Cu$_5$O$_8$Se$_2$Cl$_2$ (P2$_1$/c); r2SCAN+U; cell volume per atom: 14.3 Å3/atom [experiment: volume = 14.04 Å³/atom (diffraction)]
C$_{22}$H$_{16}$F$_6$N$_4$O$_8$S$_2$U (P-1); r2SCAN+rVV10; cell volume per atom: 10.6 Å3/atom
Ru$_5$ZrHf$_2$B$_2$ (P4/mbm); r²SCAN; cell volume per atom: 14.0 Å3/atom
Ga$_4$AuAg (P4/mmm); r²SCAN; cell volume per atom: 19.1 Å3/atom
GaRbO$_2$ (Pbca); r²SCAN; cell volume per atom: 16.2 Å3/atom
Zn$_6$Ir$_{11}$B$_6$ (Pmmm); r²SCAN; cell volume per atom: 12.2 Å3/atom
GaGd$_2$SbO$_7$ (Imma); r²SCAN; cell volume per atom: 12.3 Å3/atom
GaLa$_3$Si (P2$_1$/m); r²SCAN; cell volume per atom: 28.1 Å3/atom
Bi$_2$OsNiZr$_2$ (I-42d); r²SCAN; cell volume per atom: 21.4 Å3/atom
Sn$_3$Au$_2$Ag$_4$ (C2/m); r²SCAN; cell volume per atom: 20.9 Å3/atom
Pt$_2$PdCoO$_6$ (Cmmm); r2SCAN+U; cell volume per atom: 11.1 Å3/atom
C14H18Cl2N2PdS2 (P21/c); r2SCAN+rVV10; cell volume per atom: 10.6 Å3/atom
Tl3LaEr2Te6 (C2/m); r2SCAN+rVV10; cell volume per atom: 34.7 Å3/atom
AgCu2TeS (P21/m); r²SCAN; cell volume per atom: 19.2 Å3/atom
ScTaFe2 (P4/mmm); r²SCAN; cell volume per atom: 14.3 Å3/atom
PdAg2Sn4 (C2/m); r²SCAN; cell volume per atom: 22.4 Å3/atom
In$_3$FeY$_3$Ge$_2$ (P-62m); r²SCAN; cell volume per atom: 21.9 Å3/atom
AgHg2PaBr6 (P-3m1); r2SCAN+rVV10; cell volume per atom: 33.7 Å3/atom
SrLaAuSn (F-43m); r²SCAN; cell volume per atom: 29.9 Å3/atom
FeMn$_7$Ca$_5$Sr$_3$O$_{24}$ (Cm); r2SCAN+U; cell volume per atom: 10.7 Å3/atom
CsNaMoO$_4$·2H$_2$O (P2$_1$2$_1$2$_1$); r²SCAN; cell volume per atom: 14.3 Å3/atom [experiment: volume = 14.47 Å³/atom (295 K, diffraction)]
HoTl$_2$RbBr$_6$ (R3); r2SCAN+rVV10; cell volume per atom: 37.5 Å3/atom
Li$_3$CmTe$_3$ (R-3); r2SCAN+rVV10; cell volume per atom: 28.1 Å3/atom
URb$_2$Sb$_3$O$_{12}$ (R-3m); r²SCAN; cell volume per atom: 16.2 Å3/atom